First-principles data

orthorhombic ordered Ga₁.₅Al₀.₅AsN in Cmm2 / r²SCAN / density: 5.292 g/cm³ / mean distance to the nearest neighbour: 2.103 Å / lattice constant a: 7.141 Å / lattice constant b: 7.207 Å / lattice constant c: 5.048 Å / mean distance from the N site to its 4 nearest neighbours: 2.048 Å
MgPt5 in Cmmm, -0.75% uniaxial strain along [100] / PET-OMAD-S (machine-learned potential) (remark: without LO-TO splitting) / top optical phonon: 295 cm⁻¹
orthorhombic Cs₂Li₂HfSe₄ in C222 / LDA / mean electron mass: 0.94 electron masses
tetragonal CaFe₂Si₂ in I4/mmm, uniaxially strained by +2% along [100], zero transverse strain / r²SCAN / mean distance to the nearest neighbour: 2.503 Å / shortest distance from Fe to its first shell of neighbours: 2.373 Å / longest distance from Fe to its first shell of neighbours: 2.394 Å
monoclinic LaTe₂ in C2/m / r²SCAN (remark: without LO-TO splitting) / top optical phonon: 151 cm⁻¹
ThCr2Si2-type LaCo₂P₂, 2 GPa / PBEsol / volume: 15.2 Å³ per atom
C15 NbCo₂ / LDA / volume: 12.0 Å³ per atom [measured: volume 12.95 Å³/atom (diffraction)]
tetragonal Ti₄Cr in I4/m, +3% equibiaxial strain in (001) / HSE12s / density of states within about 0.2 eV of the Fermi level: 0.697 states/eV per atom / energy relative to the unstrained cell: 23.62 meV/atom / mean in-plane stress, positive in tension: 7.608 GPa
orthorhombic In₃P₂As in Imm2 / PET-MAD-S 1.6 (machine-learned potential) / volume: 26.6 Å³ per atom
delafossite AgInO2 in R-3m, +1.6% biaxial strain in the (11-20) plane / optB88-vdW / calculated smallest direct gap: 0.815 eV [measured: unstrained AgInO2 (3-layer polytype, R-3m): smallest direct gap 3.0 eV (powder, diffuse reflectance)]
triclinic ordered Sn₀.₇₅Ge₀.₂₅O in P1 / rVV10 / highest zone-centre vibration of the computed cell: 517.4 cm⁻¹ / energy of mixing from GeO and SnO in the Pca21 structure: -5.032 meV/atom
tetragonal ordered In₀.₈Al₀.₂Sb in I4̄m2, sheared by +1.5% between the [110] and [001] axes / HSE06 / calculated smallest direct gap: 0.568 eV
monoclinic In₆SbPTe₄ in C2/m / SevenNet-l3i5 (machine-learned potential) / lowest optical phonon at the zone centre (negative if imaginary): 29.77 cm⁻¹
Sr2MnCdO2Se2 in Cm / PBEsol / hole mass (harmonic mean over directions): 4.039 m_e / shear modulus (Hill average): 25.04 GPa / Young's modulus (Hill average): 65.71 GPa / highest zone-centre vibration of the computed cell: 596.1 cm⁻¹ / largest spin moment on one atom: 3.583 μB / Poisson's ratio (Hill average): 0.312
triclinic MnCr₂Te₄ in P1̄ / PET-OMat-S (machine-learned potential) / shear modulus (Hill average): 25.91 GPa / Young's modulus (Hill average): 64.71 GPa / highest zone-centre vibration of the computed cell: 216.9 cm⁻¹ / Poisson's ratio (Hill average): 0.249 / longitudinal speed of sound in a polycrystal: 3.490 km/s / transverse speed of sound in a polycrystal: 2.018 km/s
tetragonal ordered Mg₀.₂₅Hg₀.₇₅Se in I4̄2m / PBEsol / volume: 28.1 Å³ per atom